DFT results

1. ZrTiSSe3 (Pm), uniaxially strained by +1% along [001]: HSE theoretical band-gap energy 0.50 eV
2. Ca2CoPdZn (Imm2), constrained to the Ca2IrPdZn lattice: optPBE-vdW net spin moment 0.02 μB per atom
3. TiNi6P (P4/mmm): GGA-PBEsol formation energy from the elements -0.43 eV/atom
4. Fe3Ge (Fm-3m): LDA D(E) averaged from about 0.2 eV below to about 0.2 eV above E_F 0.943 states/eV per atom, ⟨v_F⟩ 2.159 10⁵ m/s, spin polarization around the Fermi energy 3.69 %, maximum local spin moment 2.420 Bohr magnetons, magnetocrystalline anisotropy per atom (positive favours an easy axis over an easy plane) 0.000 meV per atom, MAE per unit volume (positive for easy-axis anisotropy) 0.000 MJ/m³; vs experiment: Fe3Ge (Pm-3m): ordered moment 2.2 μB (for Fe, magnetization and Mossbauer spectroscopy)